Computed values

crystal, symmetry, system, functional, atomic volume [A^3/atom], experiment
tetragonal InS2Tl, I4/mcm, -, PBEsol, 25, InS2Tl (P63/mmc): volume 23.43 Å³/atom (diffraction)
VMoN2, P63/mmc, -, PBE, 9, -
Tl3FeCl5, Cmcm, -, r2SCAN+U+rVV10, 26, Tl3FeCl5 (I4/mcm): volume 28.89 Å³/atom (diffraction)
orthorhombic GeLi2O5Ti, Pmn2_1, -, r2SCAN, 11, -
tetragonal Hg2Mn2Ni, I4/mmm, -, r2SCAN, 17, -
HfTiF6, R-3, -, r2SCAN+rVV10, 14, -
Cu3Tc4O12, Im-3, no spin, r2SCAN, 10, -
WOsB, C2/m, -, r2SCAN, 12, -
cubic At6Cs2Te, Fm-3m, -, r2SCAN, 50, -
triclinic F7Hg2Na, P1, -, r2SCAN, 14, -
CaThF6, Cmmm, -, r2SCAN, 13, -
orthorhombic CsHg2LiS3, Pmm2, -, r2SCAN+rVV10, 26, -